First-principles data

When Ga5Cu3P2Se6 [I-43m] (light: 638, lifetime: 1, gap: HSE06, bands: semilocal) is calculated with HSE06, with r2SCAN's spin-orbit correction, the calculated energy gap of the cell's light-absorbing material is 1.44 eV.
We ran G0W0 from r2SCAN, with r2SCAN's spin-orbit correction on Pb5SnO8 [P2/m] (light: 450, lifetime: 1, gap: G0W0, bands: semilocal) and found that its calculated energy gap of the cell's light-absorbing material is 2.88 eV.
We ran HSE06, with r2SCAN's spin-orbit correction on Nb2MgO4 [Pnnm] (light: lamp, lifetime: 1, gap: HSE06, bands: semilocal) and found that its calculated energy gap of the cell's light-absorbing material is 2.16 eV.
When Bi2Mg10Te7 [Imm2] (light: 520, lifetime: 1, gap: G0W0, bands: semilocal) is calculated with G0W0 from r2SCAN, with r2SCAN's spin-orbit correction, the calculated energy gap of the cell's light-absorbing material is 2.43 eV.
We ran HSE06, with r2SCAN's spin-orbit correction on MgSrAsF [P4/nmm] (light: 450, lifetime: 1, gap: HSE06, bands: semilocal) and found that its calculated energy gap of the cell's light-absorbing material is 2.07 eV.
Measurements on In0.25Ga0.75N (alloy, wurtzite, P63mc) find a band gap of 2.71 eV (film, spectroscopic ellipsometry). We ran HSE06, with r2SCAN's spin-orbit correction on ordered In0.25Ga0.75N [Pmc21] (light: 520, lifetime: 1, gap: HSE06, bands: semilocal) and found that its calculated energy gap of the cell's light-absorbing material is 2.25 eV.
In the lab, InLiTe2 (I-42d) shows a band gap of 1.5 eV (tetragonal, direct). We ran HSE06, with r2SCAN's spin-orbit correction and a shift set by hand on chalcopyrite InLiTe2 (light: lamp, lifetime: 1, gap: HSE06, bands: semilocal, shift: -0.3) (remark: with an input set by hand) and found that its calculated energy gap of the cell's light-absorbing material is 1.74 eV.
When Li2InAlTe4 [I-4] (light: 450, lifetime: 1, gap: HSE06, bands: semilocal) is calculated with HSE06, with r2SCAN's spin-orbit correction, the calculated energy gap of the cell's light-absorbing material is 2.35 eV.
We ran HSE06, with r2SCAN's spin-orbit correction on Cu2MgGeSe4 [I-4] (light: sun, lifetime: 1, gap: HSE06, bands: hse06) and found that its calculated energy gap of the cell's light-absorbing material is 1.27 eV.
We ran HSE06, with r2SCAN's spin-orbit correction on ordered ZnSe0.5S0.5 [Pna21] (light: 405, lifetime: 1, gap: HSE06, bands: semilocal) and found that its calculated energy gap of the cell's light-absorbing material is 2.76 eV.
We ran G0W0 from r2SCAN, with r2SCAN's spin-orbit correction on OsSbSe [P21/c] (light: sun, lifetime: 1, gap: G0W0, bands: semilocal) and found that its calculated energy gap of the cell's light-absorbing material is 1.36 eV.
As measured, Cd0.5Zn0.5Se (alloy, F-43m) has a band gap of 2.1 eV (experimental value quoted from Adachi's 2009 compilation). We ran HSE06, with r2SCAN's spin-orbit correction and a shift set by hand on ordered Cd0.5Zn0.5Se [P-4m2] (light: lamp, lifetime: 1, gap: HSE06, bands: semilocal, shift: 0.07) (remark: with an input set by hand) and found that its calculated energy gap of the cell's light-absorbing material is 1.75 eV.